First-principles data

Compound & Space group & Case & Functional & Remark & Calculated bandgap [eV] & lab value \\
\hline
KPN2 & Fd-3m & lattice parameters set to RbPN2 values & PBEsol0 & - & 4.33 & - \\
Li2MgCdN2 & R3m & on the lattice of Li2MgZnN2 & r2SCANh & - & 2.10 & - \\
copper yttrium bismuth oxide Cu$_{2}$YBiO$_{6}$ & R3, no. 146 & - & GGA-PBEsol & - & 0.00 & - \\
PbBrI & R$\bar{3}$m, no. 166 & biaxial ε$_{∥}$ = +1%, (0001) plane & HSE06+D3 & - & 2.86 & - \\
Bi$_{3}$O$_{4}$Br & P4/mmm, no. 123 & - & M06 & - & 2.70 & - \\
chalcopyrite AgGaSe$_{2}$ & I$\bar{4}$2d, no. 122 & - & B3LYP & - & 1.47 & band gap 1.83 eV \\
aluminum selenide Al$_{2}$Se$_{5}$ & I4/m, no. 87 & uniaxial strain ε = +2% along [100] & GW (G0W0 from HSE06) & - & 2.75 & - \\
Au-Sn compound AuSn & P6/mmm, no. 191 & with the lattice vectors of CuSn & HSE03 & - & 0.00 & unstrained AuSn (B8_1, P63/mmc): band gap 0 eV (a metal, no gap) \\
TiMo$_{2}$SiC$_{4}$ & P3m1, no. 156 & - & MN15-L & - & 0.00 & - \\
barium selenide BaSe$_{3}$ & P$\bar{4}$2$_{1}$m, no. 113 & - & mTASK & - & 2.05 & band gap 1.6 eV (powder, optical absorption edge) \\
TaRu & Cmmm & - & SCAN & - & 0.00 & - \\
In$_{2}$Al$_{4}$P$_{3}$Sb$_{3}$ & P3m1, no. 156 & - & r²SCAN & doubtful: the gap is so narrow that the bands may be crossed or inverted & 0.05 & - \\
barium zinc phosphide Ba$_{3}$Zn$_{2}$P$_{4}$ & C2/m, no. 12 & - & HSE & - & 0.22 & - \\
InAlB2As4 & Pmm2 & - & GW (G0W0 from r2SCAN) & - & 0.77 & - \\
Al4NAs3 & Amm2 & +0.5% biaxial strain in the (001) plane & optB86b-vdW & - & 0.00 & - \\
magnesium zinc oxide Mg$_{5}$ZnO$_{6}$ & P$\bar{3}$m1, no. 164 & - & DFT-LDA & - & 3.52 & - \\
TiSi$_{2}$C$_{3}$ & P3m1, no. 156 & - & DFT-LDA & - & 1.21 & - \\
cubic Hf$_{3}$N$_{4}$ & I$\bar{4}$3d, no. 220 & - & GGA-PBEsol & - & 1.02 & band gap 1.8 eV (cubic Th3P4 type, nearly direct; spectroscopy combined with theory, soft X-ray spectroscopy) \\
Na-Hg-Bi compound Na$_{2}$HgBi & Cmcm, no. 63 & - & HSE & - & 0.00 & - \\
Mg-La-Zn compound Mg$_{2}$LaZn$_{2}$ & Fmmm, no. 69 & - & vdW-DF3-opt2 & - & 0.00 & - \\
VWPd2 & Cmmm & - & HSE & - & 0.00 & - \\
cadmium manganese selenide Cd$_{2}$MnSe$_{3}$ & P6$_{3}$mc, no. 186 & - & HISS & not the ground state & 1.91 & - \\
SrCuP & P63/mmc & - & HSE & doubtful & 0.68 & - \\
yttrium scandium gallium nitride Y$_{2}$ScGaN$_{4}$ & Pmmm, no. 47 & - & vdW-DF3-opt2 & - & 0.37 & - \\
VWIrCu & Pmmm & - & HSE12 & - & 0.00 & - \\
Nb$_{3}$Se$_{2}$Te$_{4}$ & P3m1, no. 156 & - & HISS & - & 0.00 & - \\
calcium lead fluoride Ca$_{3}$PbF$_{8}$ & Pm$\bar{3}$m, no. 221 & +1.6% (001) biaxial strain, out-of-plane dimension fixed & B3PW91 & - & 6.83 & - \\
Mg$_{2}$Si$_{2}$P$_{3}$Sb & C2, no. 5 & with the lattice vectors of Mg$_{2}$Si$_{2}$P$_{3}$As & GW (G0W0 from LDA) & - & 1.39 & - \\
barium palladium silicide BaPdSi$_{3}$ & Fmm2, no. 42 & - & HSE & - & 0.00 & - \\
V$_{4}$SiTe$_{8}$ & F$\bar{4}$3m, no. 216 & - & HSE & - & 0.00 & - \\
Al2Ga2N3P & Cm & - & DFT-LDA & - & 0.21 & - \\
monoclinic HfO$_{2}$ & - & - & PBE0-1/3 & - & 7.18 & band gap 5.7 eV (monoclinic) \\